{"formula": "NaBr2ClO2", "sg": "C2, No. 5", "xc": "evGW0", "theoretical energy band gap [eV]": 3.8}
{"formula": "lithium cyanamide", "sg": "R-3m, No. 166", "xc": "r2SCAN meta-GGA", "remark": "without LO-TO splitting", "highest-frequency Γ mode without LO–TO splitting [cm-1]": 2111, "experimental value": "Li2CN2 (I4/mmm): highest zone-centre phonon = 2035 cm⁻¹ (powder, diffuse-reflectance FTIR)"}
{"formula": "W3CsO9", "sg": "P6/mmm, No. 191", "xc": "r2SCAN, from the Fermi surface", "average plasma frequency ωp [eV]": 3.56}
{"formula": "KSrBi", "sg": "P63/mmc", "xc": "r2SCAN with spin-orbit coupling", "E_inv (r2SCAN, negative for inverted bands) [eV]": 0.19}
{"formula": "TlNa3F6", "sg": "R3, No. 146", "case": "gap: own, wavelength: 589, thickness: 500", "xc": "r2SCAN with independent particles and r2SCAN's gap", "independent-particle electronic dielectric constant": 2.22}
{"formula": "NbY4Te5", "sg": "I4/m, No. 87", "case": "wavelength: 633, thickness: 10", "xc": "r2SCAN, for the best-conducting or the mean polarisation", "remark": "above a zero of ε1 at 2.41 eV that is too damped to count", "first plasmon energy Ep (best-conducting or mean polarisation) [eV]": 16.40}
{"formula": "BaNbO2N", "sg": "Pmc21", "xc": "HSE06 hybrid DFT", "theoretical energy band gap [eV]": 3.0, "experimental value": "BaNbO2N (Pm-3m): band gap = 2.0 eV (powder, diffuse reflectance)"}
{"formula": "AlBiO3", "sg": "R3m, No. 160", "xc": "r2SCAN meta-GGA", "static dielectric constant κ": 36, "experimental value": "AlBiO3 (rhombohedral, R3c): static permittivity = 94.2 (ceramic, 298 K)"}